| Formula | Space group | System | Method | Remark | Calculated VBM–CBM gap [eV] | lab value |
|---|---|---|---|---|---|---|
| FeInNbRu | F-43m | under biaxial strain of +3% in the (001) plane, other dimensions fixed | PBEsol | - | 0.00 | - |
| TeZr | I41md | - | vdW-DF3-opt2 | - | 0.00 | - |
| Fe2PtAl3 | P4/mmm | +2% uniaxial strain along [100], other dimensions held | HSEsol | - | 0.00 | - |
| Hg4Se3Te | R3m | under biaxial strain of +2% in the (0001) plane, other dimensions fixed | HSE06 | - | 0.00 | - |
| Hf3TiS2Se6 | P3m1 | - | r2SCAN0 | - | 1.66 | - |
| C40H60N2O6 | P-1 | under 4 GPa | HSE06+D3(BJ) | - | 1.60 | C40H60N2O6 (P-1): optical gap = 1.91 eV (film, optical absorption) |
| thiourea (CH4N2S) | Pnma | +2.4% [001] uniaxial strain | HSE06+D3 | - | 4.63 | - |
| CGeSi6Sn4 | P1 | - | HSE06 | - | 0.36 | - |
| Ba4BiTe2I | I4/mmm | - | HSE06 | - | 1.11 | - |
| AlRhRuTi | F-43m | - | MS2 | - | 0.22 | - |
| GeSi2C2Sn | I-4m2 | - | HISS | doubtful | 0.32 | - |
| HgMg3S3Te | P3m1 | - | ωB97X | - | 5.12 | - |